First-principles data

Q: What does r2SCAN give for B2 VRu?
A: The cell volume per atom is 13.4 A^3/atom.
Experiment gives it a volume of 13.50 Å³/atom (diffraction).